At the PBE+D3(BJ) level, SnZrSe3Te [P21/m] shows a DOS within ~0.4 eV of EF of 0.292 states/eV per atom.

According to PBEsol, Ni4SiGe3 [Pm] (-2.4% biaxial strain in the (100) plane) has a longest Si bond length in the first coordination shell of 2.394 Å and a perpendicular strain ε⊥ along the (100) normal of 3.058 %.

According to PBEsol, Ta4Mo2RuCo intermetallic [R-3m] (biaxially strained by +2% in the (0001) plane) has a DOS within ~0.2 eV of EF of 0.464 states/eV per atom, an electron spin polarization in an energy window around EF of 43.72 %, a maximum site-projected spin moment of 1.041 Bohr magnetons, a strain-induced change in total energy of 14.74 meV per atom and an average in-plane stress (tensile positive) of 7.690 GPa.

At the MACE-MPA-0+D3(BJ) (machine-learned potential) level, the lanthanum aluminum hydride LaAlH6 [R-3m] ((0001)-plane biaxial strain: +1%, cell clamped out of plane) shows a strain-induced change in total energy of 0.944 meV per atom and an average in-plane stress (tensile positive) of 1.553 GPa.

According to PBEsol, cubic K2SiF6 [Fm-3m] (-1.5% uniaxial strain along [111]) has a volume of 14.6 Å3/atom. Experiment gives unstrained K2SiF6 (Fm-3m) a volume of 14.95 Å³/atom (298 K, diffraction).

At the PBE level, a two-dimensional crystal of copper tin oxide CuSnO2 shows a unit cell dimension a of 3.841 Å, an average nearest-neighbor distance ⟨dNN⟩ of 2.029 Å and a thickness d from the bottommost to the topmost atom of 1.540 Å.

According to PBE, a two-dimensional crystal of hafnium tantalum selenide HfTaSe4 (under an in-plane biaxial strain of +1.5%) has a work function of 4.84 eV.

According to PBEsol, the titanium nickel silicide TiNiSi4 [Amm2] has a unit cell dimension a of 3.591 Å, a length of lattice vector b of 3.519 Å, a length of lattice vector c of 12.41 Å, a density of 4.635 g/cc and an average nearest-neighbor distance ⟨dNN⟩ of 2.452 Å.

According to HSE06@PBE, In2SeS [P-3m1] (+0.5% biaxial strain in the (0001) plane) has a calculated band gap Eg of 1.17 eV.

According to PBE, GeSi5 [Imm2] (+3% axial strain in the [001] direction) has a calculated band gap Eg of 0.43 eV.

According to PBE, Ge9Si [R3m] has a shear modulus (VRH average) of 44.99 GPa, a modulus of elasticity (Hill average) of 107.9 GPa, a stiffness matrix element C11 of 123.9 GPa, a stiffness matrix element C12 of 30.07 GPa, a stiffness matrix element C13 of 24.91 GPa and a stiffness matrix element C33 of 130.5 GPa.

According to PET-OMat-S (machine-learned potential), the chromium titanium niobium nitride CrTiNbN3 [P3m1] has a formation energy per atom of -1.06 eV per atom.